[Tersoff (force field)] ordered Si₀.₅Ge₀.₅ [P6̄m2]: volume = 21 Å³ per atom
[PBEsol] AlBN₂ [R3m], +1.5% biaxial strain in the (0001) plane: bulk elastic modulus = 232 GPa
[PBEsol] YScN₂ [P4/nmm], on the lattice of ScInN2: average DOS within approximately ±0.2 eV of the Fermi level = 0.032 states/eV per atom
[PBEsol] ordered Sc₀.₅Ga₀.₅N [R3̄m], +1% biaxial strain in the (0001) plane: S-wave velocity of the polycrystalline material = 4.115 km s⁻¹, Debye temperature from elastic constants = 626.3 K
[LDA] cubic BaF2 [Fm-3m], at 4 GPa: theoretical electronic band gap = 6.8 eV; vs observed: BaF2 (Fm-3m) at ambient pressure: band gap 10.6 eV (probably a direct gap, at 298 K, by two-photon absorption)
[PBEsol] w-BN [P63mc]: cell parameter a = 2.542 Å, cell length c = 4.205 Å, calculated density = 3.501 g/cm3, mean nearest-neighbor separation = 1.560 Å, shortest N–X distance (X in the first shell) = 1.560 Å, d_max from N to its first coordination shell = 1.575 Å; vs observed: a = 2.55, c = 4.213 Å (w-BN, 298 K, X-ray structural analysis), density 3.48 g/cm³ (wurtzite, 300 K)
[PBEsol] zinc-blende InP [F4̄3m], at 2 GPa: hole conductivity effective mass (directional harmonic mean) = 0.131 mₑ; vs observed: InP (F-43m) at ambient pressure: hole mass 0.6 m_e (300 K)
[PBEsol] TaHf₂C₂N [P3̄m1] (remark: without LO-TO splitting): highest phonon wavenumber at q = 0 (without LO–TO splitting) = 655 1/cm
[r²SCAN] bcc V, +1.5% uniaxial strain along [001], other dimensions held: average DOS within approximately ±0.2 eV of the Fermi level = 1.689 states/eV per atom, average Fermi velocity = 4.061 10⁵ m/s, Drude plasma energy ħω_p averaged over directions = 8.079 eV, ab-plane unscreened plasma frequency = 8.109 eV, Drude plasma energy ħω_p along the c axis = 8.018 eV, product of resistivity and electron mean free path, averaged over directions = 3.562 10⁻¹⁶ Ω m²; vs observed: unstrained V (Im-3m): plasma energy 5.2 eV, plasma energy 4.9 eV (295 K, Drude fit)
[PBEsol] rock-salt ScS [Fm3̄m], +2.4% uniaxial strain along [001], other dimensions held: mean nearest-neighbor separation = 2.574 Å, shortest Sc–X distance (X in the first shell) = 2.574 Å, d_max from Sc to its first coordination shell = 2.635 Å
[PBEsol] O3-CoLiO₂, -3% biaxial strain in the (10-10) plane: lowest zone-center optical phonon frequency (negative if imaginary) = 257.2 1/cm, isotropic average of the lattice thermal conductivity tensor at room temperature = 36.83 W m⁻¹ K⁻¹, κL (⊥ c, 300 K) = 49.97 W m⁻¹ K⁻¹, average lattice thermal conductivity of the isotopically pure crystal at room temperature = 37.65 W m⁻¹ K⁻¹; vs observed: unstrained CoLiO2 (R-3m): thermal conductivity 4 W/(m K) (polycrystal, 280 K, steady-state)
[PBEsol] marcasite-type OsSb₂: lowest zone-center optical phonon frequency (negative if imaginary) = 92.90 1/cm, isotropic average of the lattice thermal conductivity tensor at room temperature = 24.89 W m⁻¹ K⁻¹, average lattice thermal conductivity of the isotopically pure crystal at room temperature = 25.53 W m⁻¹ K⁻¹
[GW (G0W0@PBEsol)] strontiofluorite (SrF₂): theoretical electronic band gap = 10.2 eV
[PET-OMAD-S (machine-learned potential)] In₃P₂N [I4̄m2]: G_VRH = 34.66 GPa, Hill-averaged Young's modulus = 91.08 GPa, elastic stiffness constant C11 = 143.3 GPa, elastic stiffness constant C12 = 39.22 GPa, elastic stiffness constant C13 = 66.08 GPa, elastic stiffness constant C33 = 105.3 GPa
[LDA] AlCo₂W [P4/mmm]: theoretical electronic band gap = 0.0 eV
[PBEsol] NaTl-type AlLi: volume = 16 Å³ per atom
[SevenNet-l3i5 (machine-learned potential)] ZrSiC₂ [R3m], +1.5% uniaxial strain along [0001]: volume = 14 Å³ per atom
[PBEsol] perovskite MgCNi₃, -1% biaxial strain in the (001) plane: volume = 11 Å³ per atom
[PBEsol] CaAlSiH [P3m1]: cell parameter a = 4.120 Å, cell length c = 4.550 Å, calculated density = 2.386 g/cm3, mean nearest-neighbor separation = 2.088 Å; vs observed: a = 4.133, c = 4.761 Å (powder)
[PET-MAD-S 1.6 (machine-learned potential)] Nb₃Ti [P4/mmm]: ΔHf = 0.0 eV atom⁻¹
[PBEsol] B₆As [R3̄m]: lowest zone-center optical phonon frequency (negative if imaginary) = 223.0 1/cm, isotropic average of the lattice thermal conductivity tensor at room temperature = 132.1 W m⁻¹ K⁻¹, κL (⊥ c, 300 K) = 142.9 W m⁻¹ K⁻¹, lattice thermal conductivity κL along c at room temperature = 110.5 W m⁻¹ K⁻¹, average lattice thermal conductivity of the isotopically pure crystal at room temperature = 142.3 W m⁻¹ K⁻¹; vs observed: thermal conductivity 1.2 W/(cm K) (rhombohedral), thermal conductivity 1.2 W/(cm K) (boron carbide type, rhombohedral, 300 K, crystal orientation not reported), thermal conductivity 1.2 W/(cm K) (single crystal, 298 K)
[PET-OMAD-S (machine-learned potential)] Ni₂LuYSb₂ [P4̄m2]: S-wave velocity of the polycrystalline material = 2.543 km s⁻¹, Debye temperature from elastic constants = 309.2 K
[PET-OMAD-S (machine-learned potential)] CuLuS₂ [P3m1]: G_VRH = 19.70 GPa, Hill-averaged Young's modulus = 54.51 GPa, elastic stiffness constant C11 = 118.2 GPa, elastic stiffness constant C12 = 54.64 GPa, elastic stiffness constant C13 = 56.63 GPa, elastic stiffness constant C33 = 132.6 GPa
[optB88-vdW] B2 OsTi [Pm3̄m]: volume = 15 Å³ per atom; vs observed: volume 14.61 Å³/atom (diffraction)
[PBEsol] Al₃AgCo [P3m1]: ΔHf = -0.3 eV atom⁻¹
[vdW-DF] gamma-AlTi: volume = 17 Å³ per atom
[LDA] ZrTaCN [P4/mmm]: elastic stiffness constant C13 = 119.7 GPa, elastic stiffness constant C33 = 674.9 GPa, elastic stiffness constant C44 = 155.8 GPa, νH = 0.235, longitudinal sound velocity vl (polycrystalline) = 7.279 km s⁻¹, S-wave velocity of the polycrystalline material = 4.284 km s⁻¹
[PBE] sphalerite-type CdSe: ΔHf = -0.6 eV atom⁻¹; vs observed: CdSe (P63mc): formation enthalpy -144.8 kJ/mol, or -0.7504 eV/atom
[HSE06] KLiTe [P4/nmm]: theoretical electronic band gap = 3.3 eV
[GW (G0W0@PBE)] cubic AlP, -1% uniaxial strain along [111]: theoretical lowest direct bandgap = 4.129 eV; vs observed: unstrained AlP (F-43m): smallest direct gap 3.6 eV (298 K, at zone centre)
[GW (G0W0@PBE)] rock-salt SrS [Fm3̄m], at 4 GPa: theoretical electronic band gap = 3.7 eV; vs observed: SrS (Fm-3m) at ambient pressure: band gap 4.1 eV (298 K)
[PBE+D3(BJ)] antifluorite Rb₂S, +1.6% biaxial strain in the (001) plane, other dimensions held: CBM effective mass = 0.34 mₑ